Simulation summary

compound	symmetry	system	theory	remark	result	expt.
Ru₃PtAl₄	Pmmm	-	PBEsol	-	bulk modulus K 218 GPa	-
ordered In₀.₂Ga₀.₈P₀.₄As₀.₆	R3m	+2.4% biaxial strain parallel to (0001)	GFN1-xTB (tight binding)	-	lowest zone-center optical phonon frequency (negative if imaginary) 33.68 cm-1	-
SrAg₂SiS₄	I222	-	PBEsol	-	m_e* 0.26 mₑ	-
RbScTe₂	R3̄m	uniaxially strained by +1% along [11̄00], zero transverse strain	r²SCAN	-	total (electronic + ionic) dielectric constant 14.0	-
NdCu2Ge2	I4/mmm	-	PBEsol	-	V/N 17.0 Å³ per atom	-
Ga₂Al₂N₃P	Cmm2	-	PBEsol	without LO-TO splitting	maximum zone-center phonon frequency (no LO-TO splitting) 593 cm-1	-
TaNb2Si2	P4/mbm	-	LDA	-	V/N 15.3 Å³ per atom	-
In₂Al₅As₄P₃	R3m	-	LDA	-	E_f -0.42 eV atom⁻¹	-
aluminium phosphate	Cmmm	-	PET-MAD-S 1.6+D3(BJ) (machine-learned potential)	-	mean κ_lat (T = 300 K) 57.27 W/mK; Tr(κ_L)/3 at room temperature with zero isotopic mass variance 57.45 W/mK	-
Cu₂CdSiSeTe₃	Cm	-	r2SCAN0+SOC	-	calculated direct band gap 2.028 eV	-
Al₅N₂P₃	R3m	-	PBEsol	-	G_Hill 50.83 GPa; polycrystalline Young's modulus (Hill) 131.6 GPa; c11 171.9 GPa; c12 65.96 GPa; c13 61.54 GPa; c33 248.5 GPa	-
antiperovskite tetracobalt nitride	-	-	AM05	-	density of states within about 0.2 eV of the Fermi energy 1.353 states/eV per atom; spin polarisation in the vicinity of the Fermi level -78.27 %; max. atomic spin moment m_s 1.893 Bohr magnetons	Co4N (Pm-3m): ordered moment 1.43 μB (film, for Co, 300 K, XMCD)
Cu₆SnWSe₄S₄	Imm2	-	PET-OMat-S (machine-learned potential)	-	V/N 21.5 Å³ per atom	-
LiHfNO	P6̄m2	-	r²SCAN	-	V/N 11.8 Å³ per atom	-
zirconium germanate	Cmmm	-1.5% biaxial strain parallel to (010)	r²SCAN	-	calculated energy gap 2.11 eV	-
ordered SnS₁.₅Se₀.₅	Ima2	-	r²SCAN	without LO-TO splitting	maximum zone-center phonon frequency (no LO-TO splitting) 313 cm-1	-
Ca₂Pt₃Au	R3̄m	-	PBEsol	-	bulk modulus K 137 GPa	-
Pt₃Se₈	R3̄	-	SevenNet-0 (machine-learned potential)	-	G_Hill 11.18 GPa; polycrystalline Young's modulus (Hill) 31.02 GPa; c11 56.56 GPa; c12 35.39 GPa; c13 42.73 GPa; c33 61.94 GPa	-
InRhPdZn	F4̄3m	-	WC	without LO-TO splitting	maximum zone-center phonon frequency (no LO-TO splitting) 196 cm-1	-
wurtzite beryllia	-	shear strain of +3.6% between the [0001] and [11̄00] directions	r2SCAN-L	-	elastic strain energy 3.956 meV per atom; stress in shear 5.088 GPa	-
V₆AlSb	Pm3̄	-	AM05	doubtful: it includes the strain energy of another functional's geometry	E_f -0.20 eV atom⁻¹	-
Rb₂TlInBr₄	P2/m	-	evGW@r2SCAN	-	calculated energy gap 5.04 eV	-
Hf₂Zr₂O	P3̄m1	-	HISS	-	V/N 18.8 Å³ per atom	-
Li2PbGeS4	I-42m	-	WC	-	calculated direct band gap 2.212 eV	-
VNbP₂	P3̄m1	-	HSE06	-	E_f -1.01 eV atom⁻¹	-
BaCrF6	R-3m	at 12 GPa	SOGGA11	-	V/N 13.9 Å³ per atom	BaCrF6 (R-3m) at ambient pressure: volume 13.83 Å³/atom (diffraction)
In₂SnBi₂	C2/m	-	PET-MAD-S 1.6 (machine-learned potential)	doubtful: it relaxed to a cell whose proportions differ from the given one's by over 8%; without LO-TO splitting	maximum zone-center phonon frequency (no LO-TO splitting) 140 cm-1	-
ordered Hg₀.₅Zn₀.₅Se₀.₅S₀.₅	Cc	-	HSE06	-	Γ-point frequency of the computational cell's topmost phonon branch 298.5 cm-1; ΔE_mix vs. I4̄2d HgZnS₂ and I4̄2d HgZnSe₂ 4.030 meV per atom	-
WPd₂	Immm	-	optPBE-vdW	-	calculated energy gap 0.00 eV	-
ordered Hf₀.₅Zr₀.₂₅Ti₀.₂₅SSe	C2/m	-	rVV10	-	G_Hill 23.85 GPa; polycrystalline Young's modulus (Hill) 59.09 GPa; Γ-point frequency of the computational cell's topmost phonon branch 303.2 cm-1; isotropic Poisson ratio (VRH) 0.239	-
Pb2HgSnSe4	R-3m	-	PBEsol	without LO-TO splitting	maximum zone-center phonon frequency (no LO-TO splitting) 147 cm-1	-
BaAu3Ga2	P6/mmm	-	r²SCAN	-	V/N 21.8 Å³ per atom	-